1. rocksalt titanium(IV) carbide in Fm-3m, +1% uniaxial deformation along [111]: PET-MAD-S 1.6 (machine-learned potential) volume per atom 10.3 A^3/atom; vs measured: unstrained TiC (Fm-3m): volume = 10.13 Å³/atom (diffraction)
2. TaNb3V4Al4 in Pmm2, -0.5% biaxial strain in the (001) plane: PET-MAD-S 1.6 (machine-learned potential) volume per atom 15.6 A^3/atom
3. Ta2Ni in I4/mmm: AM05 volume per atom 15.1 A^3/atom; vs measured: Ta2Ni (I4/mcm): volume = 15.55 Å³/atom (diffraction)
4. ordered NaBa0.5Sr0.5Sb in P-4m2: SevenNet-l3i5 (machine-learned potential) volume per atom 39.5 A^3/atom
5. ordered Zn0.5Cd0.5S0.5Se0.5 in Pmc21: r2SCAN+D3(BJ)+SOC volume per atom 23.6 A^3/atom
6. grossite monocalcium dialuminate: MACE-MPA-0 (machine-learned potential) volume per atom 12.8 A^3/atom; vs measured: volume = 12.32 Å³/atom (diffraction)
7. Li6Br2I3Cl in P1: PET-OMat-S+D3(BJ) (machine-learned potential) volume per atom 26.3 A^3/atom
8. Al2S2Se in I41md: DFT (PBEsol) volume per atom 23.9 A^3/atom